Simulation summary

- tetragonal VRh2Ga (space group P4/mmm): AM05 atomic volume 13.3 Å^3/atom
- AgSn (space group Pmma): PET-OMAD-S (machine-learned potential) atomic volume 20.9 Å^3/atom
- trigonal Y3HfAl8 (space group P3m1): DFT (PBEsol) bulk modulus B0 92 GPa
- orthorhombic CaLaNi2Si4 (space group Amm2), +3% biaxial strain in the (100) plane, other dimensions held: TM computed band gap Eg 0.00 eV
- FeRhCo4 (space group Amm2): PBEsol+DMFT long-time d-shell moment in the paramagnet (maximum over sites) 1.732 Bohr magnetons, maximum instantaneous local moment of a d shell 2.378 Bohr magnetons, mass enhancement factor 2.318
- rhombohedral Sn2Si7C (space group R3m): MACE-MPA-0 (machine-learned potential) C44 25.45 GPa, ν_VRH 0.304, theoretical Vickers hardness (Hv, empirical model) 4.808 GPa, vL (polycrystal) 5.668 km/s, speed of sound (shear waves, polycrystal) 3.009 km/s, θD from elastic constants 362.5 K
- orthorhombic InAlAsBi (space group P2221): DFT (PBEsol) bulk modulus B0 49 GPa
- YTaGa (space group P4/nmm): HSE12s computed band gap Eg 0.00 eV
- monoclinic silicon dioxide (space group C2), -0.8% biaxial strain in the (010) plane: evGW0@r2SCAN computed direct gap Eg,dir 9.224 eV [expt.: unstrained SiO2 (P42/mnm): optical gap = 8.75 eV (single crystal, 290 K, optical absorption threshold)]
- orthorhombic ScZr2N2 (space group Immm): MACE-MPA-0 (machine-learned potential) frequency of the lowest Γ-point optical mode (negative values denote imaginary frequencies) 156.8 cm-1
- monoclinic Sr2LaNbO6 (space group C2/m): r2SCAN+D3(BJ) (remark: doubtful) average electron effective mass 0.93 m_e
- tetragonal beryllium selenide (space group P42/mnm), +2% uniaxial strain along [001]: r2SCAN meta-GGA atomic volume 18.2 Å^3/atom
- trigonal InSnSb (space group P3m1): rev-vdW-DF2 θD from elastic constants 183.7 K
- trigonal K2PbSnP2 (space group P3m1): r2SCAN meta-GGA computed direct gap Eg,dir 0.931 eV
- monoclinic Sr2Cu2HfSe5 (space group C2/m): r2SCAN meta-GGA (remark: without LO-TO splitting) maximum zone-center phonon frequency (no LO-TO splitting) 210 cm-1
- cubic SrCaAuP (space group F-43m): N12-SX computed band gap Eg 0.77 eV
- IrCo3GeSi3 (space group R3): PBEsol+DMFT long-time d-shell moment in the paramagnet (maximum over sites) 0.099 Bohr magnetons, maximum instantaneous local moment of a d shell 1.334 Bohr magnetons, mass enhancement factor 1.284
- rhombohedral CaMgSe2 (space group R3m): AM05 computed direct gap Eg,dir 2.513 eV
- orthorhombic InAlB2P4 (space group Pmm2): M06-SX computed band gap Eg 1.12 eV
- monoclinic Ag3AlGa2O6 (space group C2/m): r2SCAN meta-GGA smallest first-neighbour distance of oxygen 1.923 Å, largest O–ligand distance in the first coordination shell 2.105 Å
- tetragonal RbCdP (space group P4/nmm), on the lattice of RbZnP: r2SCAN meta-GGA average nearest-neighbour interatomic distance 2.871 Å, avg. NN distance at the Cd site (4 neighbors) 2.666 Å
- Sc2In2GaN5 (space group R3m): r2SCAN meta-GGA atomic volume 11.5 Å^3/atom
- indium(III) nitride, +3% uniaxial strain along [1-100]: r2SCAN meta-GGA atomic volume 15.8 Å^3/atom [expt.: unstrained InN (P63mc): volume = 15.39 Å³/atom (diffraction)]
- monoclinic Ag2ZnSnSTe3 (space group Cm): HISS computed direct gap Eg,dir 0.861 eV, directionally averaged hole effective mass (harmonic mean) 0.265 m_e